At the r2SCAN and r2SCAN+rVV10 level, chalcopyrite MgSnAs2 (space group I-42d, No. 122) shows a refractive indices for light polarised (across c) of 3.069 and a refractive indices for light polarised (along c) of 3.188.
According to r2SCAN and r2SCAN+rVV10, CdIn4P4S (space group R3m, No. 160) has a refractive indices for light polarised (across c) of 2.975 and a refractive indices for light polarised (along c) of 2.931.
At the DFT-r2SCAN level, Zn2GaSbO6 (space group R3) shows a refractive indices for light polarised (across c) of 2.074 and a refractive indices for light polarised (along c) of 2.042.
At the DFT-r2SCAN level, SrCaTi2N4 (space group P4mm, No. 99) shows a refractive indices for light polarised (across c) of 2.763 and a refractive indices for light polarised (along c) of 2.610.
According to DFT-r2SCAN, BiMgO2F (space group P4mm, No. 99) has a refractive indices for light polarised (across c) of 2.039 and a refractive indices for light polarised (along c) of 1.758.
According to DFT-r2SCAN, Mg2AuInS4 (space group I-42m, No. 121) has a refractive indices for light polarised (across c) of 2.394 and a refractive indices for light polarised (along c) of 2.288.
According to DFT-r2SCAN, Y3AlS6 (space group Cmc21, No. 36) has a refractive indices for light polarised (along a) of 2.403, a refractive indices for light polarised (along b) of 2.356 and a refractive indices for light polarised (along c) of 2.393.
According to DFT-r2SCAN, MgCdGe2P4 (space group I-4) has a refractive indices for light polarised (across c) of 3.066 and a refractive indices for light polarised (along c) of 3.111.
According to r2SCAN and r2SCAN+rVV10, Si2Se3S (space group Cm, No. 8) has a refractive indices for light polarised (at θ = 8° from z and φ = 180° from x) of 1.944, a refractive indices for light polarised (at θ = 82° from z and φ = 0° from x) of 2.046 and a refractive indices for light polarised (along b) of 2.383.
At the DFT-r2SCAN level, 33R-SiC (space group R3m, No. 160) shows a refractive indices for light polarised (across c) of 2.558 and a refractive indices for light polarised (along c) of 2.598. Measurements on SiC (6H, P63mc) find a refractive index of 2.59 (along c, 300 K, infrared). Measurements on SiC (α, P63mc) find a refractive index of 2.655 (at 589 nm, in the basal plane).
According to r2SCAN and r2SCAN+rVV10, 3R-MoS2 (space group R3m) has a refractive indices for light polarised (across c) of 3.850 and a refractive indices for light polarised (along c) of 2.432. In the lab, it shows a refractive index of 4.6 (3-layer polytype, at 760 nm, in the basal plane, s-SNOM imaging of waveguide modes) and a refractive index of 4.12 (3-layer polytype, at 1520 nm, in the basal plane, s-SNOM imaging of waveguide modes).
According to DFT-r2SCAN, LaAs3O9 (space group C2221, No. 20) has a refractive indices for light polarised (along a) of 1.764, a refractive indices for light polarised (along b) of 1.749 and a refractive indices for light polarised (along c) of 1.684.